Simulation summary

Formula  Space group  System  Method  Remark  Result  measured
HfPt2S6  R-3  Bi substituting for Hf, 1 in 4  HSE06+D3(BJ)  doubtful  computed width of the largest electronic gap close to EF 0.584 eV; total magnetic moment per cell 1 μ_B  -
gallium(III) sulfide  Cm  -  CAM-B3LYP  -  computed width of the largest electronic gap close to EF 5.248 eV; computed ε(lowest unoccupied) − ε(highest occupied) 5.248 eV  Ga2S3 (Cc): band gap 3.4 eV
Mo4S5SeTe2  Pm  -  DFT-LDA  -  computed width of the largest electronic gap close to EF 0.480 eV; computed ε(lowest unoccupied) − ε(highest occupied) 0.480 eV  -
MoSr3O6  R-3  substitutional Sc on the Sr site (Sc_Sr), 1/12 substitution  GGA-PBEsol  -  computed width of the largest electronic gap close to EF 2.517 eV; computed ε(lowest unoccupied) − ε(highest occupied) 0.000 eV  -
davemaoite (calcium metasilicate)  Pm-3m  substitutional Pb on the Ca site (Pb_Ca), 25% Pb doping  GGA-PBEsol  -  computed width of the largest electronic gap close to EF 3.535 eV; computed ε(lowest unoccupied) − ε(highest occupied) 3.535 eV  -
CdZn7S7Se  Pm  neutral H interstitial, 32-atom cell  r2SCAN+D3(BJ)-ATM  -  computed width of the largest electronic gap close to EF 1.710 eV; computed ε(lowest unoccupied) − ε(highest occupied) 0.000 eV  -
ZnLiRbO2  I-4m2  substitutional Na on the Li site (Na_Li), 1/5 substitution  HSE  -  computed width of the largest electronic gap close to EF 3.724 eV; computed ε(lowest unoccupied) − ε(highest occupied) 3.724 eV  -
W2Ba3O9  R-3m  substitutional Ca on the Ba site (Ca_Ba) (site 1 of 2), 1/12 substitution  HSE  -  computed width of the largest electronic gap close to EF 4.199 eV; computed ε(lowest unoccupied) − ε(highest occupied) 4.199 eV  -
B2S2O9  -  neutral vacant O site (Va_O) (site 5 of 5) in a sheet, 52-atom supercell  HSE12s  -  computed width of the largest electronic gap close to EF 8.070 eV; computed ε(lowest unoccupied) − ε(highest occupied) 8.070 eV  -
Ca5P3H  P63/mcm  -  N12-SX  -  computed width of the largest electronic gap close to EF 1.289 eV; computed ε(lowest unoccupied) − ε(highest occupied) 1.289 eV  -
chalcopyrite-type zinc germanium phosphide  -  substitutional Ni on the Zn site (Ni_Zn), 1/8 substitution  HSE  -  computed width of the largest electronic gap close to EF 1.131 eV; computed ε(lowest unoccupied) − ε(highest occupied) 0.000 eV  undoped ZnGeP2 (I-42d): band gap 2.0 eV (single crystal, absorption edge and electroreflectance)
Ag2B2S3Se  C2  -  GW (G₀W₀@r2SCAN)  -  computed width of the largest electronic gap close to EF 2.661 eV; computed ε(lowest unoccupied) − ε(highest occupied) 2.661 eV  -